Crystal & Symmetry & Case & Method & Remark & Result & lab value \\
\hline
CdIn$_{2}$O$_{4}$ & I4$_{1}$/amd & - & HISS & - & computed largest energy gap near the Fermi level 3.584 eV; computed HOMO-LUMO energy gap ΔE$_{HL}$ 3.584 eV & - \\
Sb$_{2}$Te$_{3}$ & - & sulfur on the tellurium site (3-fold site) in a sheet, substituted fraction x = 1/36 & EV93 & - & computed largest energy gap near the Fermi level 0.822 eV; computed HOMO-LUMO energy gap ΔE$_{HL}$ 0.822 eV & - \\
Cl$_{3}$CsYb & R-3m & - & HISS+SOC & - & computed largest energy gap near the Fermi level 3.099 eV; computed HOMO-LUMO energy gap ΔE$_{HL}$ 3.099 eV & - \\
Pb2Cd2S3Se & R-3m & Sb substituting for Se, 1 in 4 & HSE & - & computed largest energy gap near the Fermi level 0.778 eV; computed HOMO-LUMO energy gap ΔE$_{HL}$ 0.000 eV & - \\
HfGeO4 & I41/a & Mn substituting for Ge, 1 in 4 & HSE & - & computed largest energy gap near the Fermi level 3.151 eV; computed HOMO-LUMO energy gap ΔE$_{HL}$ 3.151 eV; M$_{tot}$ per cell 3 μ_B; max. atomic spin moment m$_{s}$ 2.647 μ_B & - \\
InGa7P8 & R3m & N substituting for P (site 8 of 8), 1 in 24 & sX-LDA & - & computed largest energy gap near the Fermi level 0.601 eV; computed HOMO-LUMO energy gap ΔE$_{HL}$ 0.601 eV & - \\
chalcopyrite P$_{2}$SiZn & - & nickel on the zinc site, substituted fraction x = 1/8 & DD-r²SCANH & - & computed largest energy gap near the Fermi level 0.511 eV; computed HOMO-LUMO energy gap ΔE$_{HL}$ 0.000 eV; M$_{tot}$ per cell 2 μ_B; max. atomic spin moment m$_{s}$ 1.075 μ_B & P2SiZn (chalcopyrite, I-42d): band gap 2.1 eV (earlier experiments on single crystals) \\
CaAl2S2Se2 & Cccm & neutral Al interstitial, 56-atom cell & DD-PBE0 & - & computed largest energy gap near the Fermi level 1.972 eV; computed HOMO-LUMO energy gap ΔE$_{HL}$ 1.853 eV; M$_{tot}$ per cell 1 μ_B; max. atomic spin moment m$_{s}$ 0.350 μ_B & - \\
La3MoO6 & R-3 & neutral O vacancy (next to 1 Mo), 40-atom cell & HSE & not the ground state & computed largest energy gap near the Fermi level 1.756 eV; computed HOMO-LUMO energy gap ΔE$_{HL}$ 1.756 eV; M$_{tot}$ per cell 12 μ_B; max. atomic spin moment m$_{s}$ 2.043 μ_B & - \\
langasite-type Al$_{3}$Ca$_{3}$NbO$_{14}$Si$_{2}$ & - & indium on the aluminum site, substituted fraction x = 1/6 & HSE & - & computed largest energy gap near the Fermi level 5.423 eV; computed HOMO-LUMO energy gap ΔE$_{HL}$ 5.423 eV & - \\
Hf$_{2}$PtS$_{4}$Se$_{2}$ & P3m1 & - & HSE06+D3(BJ) & - & computed largest energy gap near the Fermi level 1.100 eV; computed HOMO-LUMO energy gap ΔE$_{HL}$ 1.100 eV & - \\
ZrW2O8 & - & sheet & HSE12s & - & computed largest energy gap near the Fermi level 5.527 eV; computed HOMO-LUMO energy gap ΔE$_{HL}$ 5.527 eV & - \\
orthorhombic SiS2 & Ibam & - & DD-r²SCANH & - & computed largest energy gap near the Fermi level 5.269 eV; computed HOMO-LUMO energy gap ΔE$_{HL}$ 5.269 eV & - \\
GaAlTe2 & P-6m2 & Zn substituting for Ga, 1 in 8 & HSE06+D3(BJ) & doubtful & computed largest energy gap near the Fermi level 0.743 eV; M$_{tot}$ per cell 0.500 μ_B; max. atomic spin moment m$_{s}$ 0.061 μ_B & - \\
ordered InP$_{0.75}$Sb$_{0.25}$ & P1 & neutral phosphorus monovacancy (site 1 of 3), supercell size: 32 atoms & HSE & doubtful: a missing or small moment may come from starting with too little spin, or none & computed largest energy gap near the Fermi level 0.385 eV; computed HOMO-LUMO energy gap ΔE$_{HL}$ 0.000 eV; M$_{tot}$ per cell 0.000 μ_B; max. atomic spin moment m$_{s}$ 0.000 μ_B & - \\
MnCrF5 & C2/c & Al substituting for Mn, 1 in 4 & HSE & doubtful & computed largest energy gap near the Fermi level 1.644 eV & - \\
Rb2LiAlH6 & Fm-3m & - & HSE & - & computed largest energy gap near the Fermi level 3.286 eV; computed HOMO-LUMO energy gap ΔE$_{HL}$ 3.286 eV & - \\
rutile TiO2 & P42/mnm & - & LDA & - & computed largest energy gap near the Fermi level 1.809 eV; computed HOMO-LUMO energy gap ΔE$_{HL}$ 1.809 eV & band gap 3.0 eV (rutile) \\
half-Heusler TiPtGe & F-43m & Y substituting for Ti, 1 in 8 & mBEEF & doubtful: the moment doesn't fit the electron count, so bands are partly filled on this k-mesh & computed largest energy gap near the Fermi level 0.869 eV; computed HOMO-LUMO energy gap ΔE$_{HL}$ 0.000 eV & - \\
C$_{3}$Si$_{2}$Ti & Cm & gallium on the silicon site (site 1 of 4), substituted fraction x = 1/16 & HSEsol & - & computed largest energy gap near the Fermi level 1.272 eV; computed HOMO-LUMO energy gap ΔE$_{HL}$ 0.810 eV; M$_{tot}$ per cell 1 μ_B; max. atomic spin moment m$_{s}$ 0.368 μ_B & - \\
GaInO$_{4}$Zn & R3m & gold on the indium site, substituted fraction x = 1/4 & BLYP & doubtful & computed largest energy gap near the Fermi level 0.617 eV & undoped GaInO4Zn (R-3m): band gap 3.27 eV (powder, optical gap) \\
ordered Ga$_{0.5}$Al$_{0.5}$N & Cm & - & HSE06@PBE & - & computed largest energy gap near the Fermi level 4.285 eV; computed HOMO-LUMO energy gap ΔE$_{HL}$ 4.285 eV & - \\
Cu$_{3}$O$_{8}$V$_{2}$ & P2$_{1}$/c & sulfur on the oxygen site (site 1 of 4), substituted fraction x = 1/16 & HSE & not the ground state & computed largest energy gap near the Fermi level 2.213 eV; computed HOMO-LUMO energy gap ΔE$_{HL}$ 2.213 eV; M$_{tot}$ per cell 6 μ_B; max. atomic spin moment m$_{s}$ 0.773 μ_B & undoped Cu3O8V2 (P-1): band gap 2.18 eV (powder, diffuse reflectance) \\
ordered PbS$_{0.75}$Se$_{0.25}$ & P-1 & neutral lead monovacancy (next to 4 S and 2 Se), supercell size: 32 atoms & HSE & - & computed largest energy gap near the Fermi level 1.061 eV; computed HOMO-LUMO energy gap ΔE$_{HL}$ 0.000 eV & - \\